Simulation summary

| crystal | symmetry | experiment | theory | result |
|---|---|---|---|---|
| Li<sub>2</sub>Cu<sub>3</sub>Be | R-3m | - | PBEsol with the coupling to phonons | Sommerfeld coefficient γ 6.14 mJ/(mol K²) |
| sodium trioxovanadate(V) | Cc | NaVO3 (Pnma): volume 13.85 Å³/atom (diffraction) | r²SCAN | volume 11 Å³ per atom |
| LaPdP | P6<sub>3</sub>/mmc | - | linear response in PBEsol | electron-phonon coupling λ 0.19 |
| silver(I) iodide | Fm-3m | - | the learned potential PET-MAD | height above the crystal of the lowest other structure found, as a learned potential alone relaxes both -48 meV per atom |
| YPd<sub>3</sub>H | Pm-3m | - | r²SCAN | net moment 0.0 μB per atom |
| CsCrI3 | C2/c | - | r2SCAN+rVV10 | net moment 0.0 μB per atom |
| HgTaS2 | P63/mmc | - | r2SCAN+rVV10, from the optical spectrum | plasma energy of the free electrons 3.18 eV |
| bismuth(III) phosphate | C2 | - | r²SCAN | net moment 0.0 μB per atom |